We ran DFT-PBEsol on Hg3Tl2Se4 in C2/c and found that its calculated largest E_g near the Fermi energy is 0.872 eV and its calculated energy gap between occupied and unoccupied states is 0.872 eV. Measurements on it find an optical gap of 1.57 eV (at an unstated temperature).

When Sc2Si2O7 in P2_1/c is calculated with HLE16, the calculated band gap E_g is 4.42 eV.